CdGa2S4 (I-4): calculated and measured properties

Direct gap: calculated: LDA 2.17 eV; HSE06@PBE 3.39 eV; HSE06+D3 3.44 eV; PBE 2.36 eV | lab: 3.25 eV (smallest direct gap, thiogallate, 300 K, forbidden transition, optical); 3.44 eV (smallest direct gap, direct, optical absorption)
Band gap: calculated: PBE 2.36 eV; LDA 2.17 eV; HSE06+D3 3.44 eV; HSE06@PBE 3.39 eV | lab: 3.44 eV (298 K, direct; nature of gap disputed, absorption); 3.58 eV (300 K); 3.4 eV (indirect, optical absorption); 3.54 eV (photoconductivity response)
Volume: calculated: LDA 21.36 Å³/atom; HSE06+D3 21.82 Å³/atom; PET-MAD-S 1.6 (machine-learned potential) 22.83 Å³/atom | lab: 22.37 Å³/atom (diffraction)